Simulation summary

Within HISS, MgCu2GeTe4 (I-42m) is found to have a calculated band gap of 1.33 eV.
Within HSE12s, tetragonal PdV₂ (P4/nmm, no. 129) (under 2 GPa pressure) is found to have a calculated band gap of 0.00 eV.
tetragonal Hf₂Sb (I4/mmm, no. 139) was studied in r2SCAN, where its calculated band gap equals 0.00 eV.
Within HSE06, 2H-Te₂W is found to have a calculated band gap of 1.26 eV. Experiment gives Te2W (1T' monolayer, Pmn21) a band gap of 0.06 eV (monolayer, film, ARPES).
alpha-Ti (P6₃/mmc, no. 194) was studied in vdW-DF-C09, where its calculated band gap equals 0.00 eV. In the lab, it shows a band gap of 0 eV (a metal, no gap).
Within HSE06, hexagonal BPt₃ (P6₃22, no. 182) is found to have a calculated band gap of 0.00 eV.
Within r²SCAN-L, triclinic Ge₃O₂Se₄ (P1, no. 1) is found to have a calculated band gap of 1.43 eV.
Within TASK, AgCd2InS4 (I-42m) (at 6 GPa) is found to have a calculated band gap of 2.12 eV.
C2Cl4S2 (P21/c) (at 6 GPa) was studied in DD-RSH-CAM, where its calculated band gap equals 4.92 eV.
Within DD-RSH-CAM, tetragonal Se₂Sn (I-42d, no. 122) (-4.5% uniaxial deformation along [110]) is found to have a calculated band gap of 2.60 eV. In the lab, unstrained Se2Sn (P-3m1) shows a band gap of 1.02 eV.
Within HSE06, rhombohedral Al₂CuNaO₄ (R-3m, no. 166) ((1+1) SL) is found to have a calculated band gap of 3.25 eV.
Within BEEF-vdW, rhombohedral AlAs₂Ga₆P₅ (R3m, no. 160) is found to have a calculated band gap of 1.34 eV.
orthorhombic Ba₂S₄Si (Ama2, no. 40) was studied in r2SCAN, where its calculated band gap equals 3.47 eV.
orthorhombic AlAs₂B (Pmm2, no. 25) (+3% biaxial strain parallel to (001), zero out-of-plane strain) was studied in DD-RSH-CAM, where its calculated band gap equals 0.98 eV.
hexagonal ordered Cs₀.₅Rb₀.₅LaO₂ (P-6m2, no. 187) (+3% equibiaxial strain in (0001)) was studied in LDA, where its calculated band gap equals 3.04 eV.
Within HSE06, SrSiO3 (R-3) is found to have a calculated band gap of 6.91 eV.